In<sub>2</sub>HgTe<sub>2</sub> [#2], neutral Te self-interstitial (Te<sub>i</sub>), 30-atom cell
functional: DFT-LDA
remark: doubtful: a label or description may not fit the structure that was computed
N(E) within ~0.4 eV of E<sub>F</sub>: 0.345 states/eV per atom

Ca12SnSi3O4 [Im-3m]
functional: MACE-MPA-0 (machine-learned potential)
mean atomic volume: 22.1 Å^3/atom

Nb3SnS6 [P6322]
functional: r2SCAN meta-GGA
unit cell dimension a: 5.830 angstrom
length of lattice vector c: 14.47 angstrom
measured: a = 5.778, c = 14.394 Å (single crystal, single-crystal X-ray diffraction)

Pt4In [I4/m], (100) surface, 12.5 Å film
functional: mBEEF
remark: doubtful: it includes the strain energy of another functional's geometry
E<sub>surf</sub>: 1.49 J m⁻²

InBiO4 [Cmmm], (010) surface, 10.6 Å film
functional: HSE06 hybrid DFT
calculated direct band gap: 1.377 eV

CdI<sub>2</sub> (cadmium iodide) [#164], sheet, 3 layers
functional: r²SCAN+D3(BJ)
harmonic mean of the directional hole effective masses: 0.803 m₀

KLaGeSe<sub>4</sub> [#4], neutral Se monovacancy (VSe) (site 1 of 4), 28-atom cell, from the pure elements
functional: DFT (PBEsol)
formation enthalpy: 1.52 eV

CaPd<sub>2</sub>GaGe [#129]
functional: r2SCAN meta-GGA
N(E) within ~0.2 eV of E<sub>F</sub>: 0.513 states/eV per atom

ScCl<sub>3</sub> (scandium chloride) [#148]
functional: r²SCAN+D3(BJ)
ΔE<sub>f</sub>: -2.48 eV/atom
measured: formation enthalpy -944.8 kJ/mol (single crystal, 298 K)

A15 Nb<sub>3</sub>Si [#223], In substituting for Si (InSi), 1 in 16
functional: r²SCAN+SOC
N(E) within ~0.4 eV of E<sub>F</sub>: 0.997 states/eV per atom

MgScTiS<sub>4</sub> [#74], neutral Mg monovacancy (VMg), 28-atom cell
functional: DFT-LDA
N(E) within ~0.4 eV of E<sub>F</sub>: 0.367 states/eV per atom
spin polarization near the Fermi level: 34.41 %
total magnetic moment per cell: 1.751 μB
largest atomic spin magnetic moment: 0.470 μB

IrO<sub>2</sub> (iridium oxide) [#136], Re substituting for Ir (ReIr), 1 in 8
functional: rMS-RPBEl
substitution energy E<sub>sub</sub>: -1.59 eV